Simulation summary

Compound	Symmetry	System	Theory	Result	experiment
GeSiN2O	Cm	-2.4% biaxial strain in the (001) plane	PBE0	computed band gap Eg 6.40 eV	-
cubic perovskite barium titanate	-	uniaxially strained by +2% along [001]	GGA-PBE	E(ε) − E(0) 3.326 meV atom⁻¹; uniaxial stress (tension positive) 4.054 GPa	-
Ti4FeS8	C2/m	-	GGA-PBEsol	cell volume per atom 16.0 Å³/atom	volume = 17.82 Å³/atom (diffraction)
ZrSiO4	P21/c	-	TASK	computed band gap Eg 3.77 eV	ZrSiO4 (amorphous): band gap = 6.0 eV